Computed values

Calculations on TiGe in Fm-3m (spin polarisation off) with r2SCAN yield a mean atomic volume of 17.3 Å^3/atom.

Calculations on HoNiGa4 in Cmcm (spin polarisation off) with r2SCAN yield a mean atomic volume of 16.6 Å^3/atom. In experiments on HoNiGa4 (Cmcm), the volume is 16.76 Å³/atom (diffraction).

Calculations on Lu7Y8RuO16(O2)8 in Cm with PBE0 yield a mean atomic volume of 12.5 Å^3/atom.

Calculations on (H3O)4HfTaF12 in P-1 with r2SCAN+rVV10 yield a mean atomic volume of 10.0 Å^3/atom.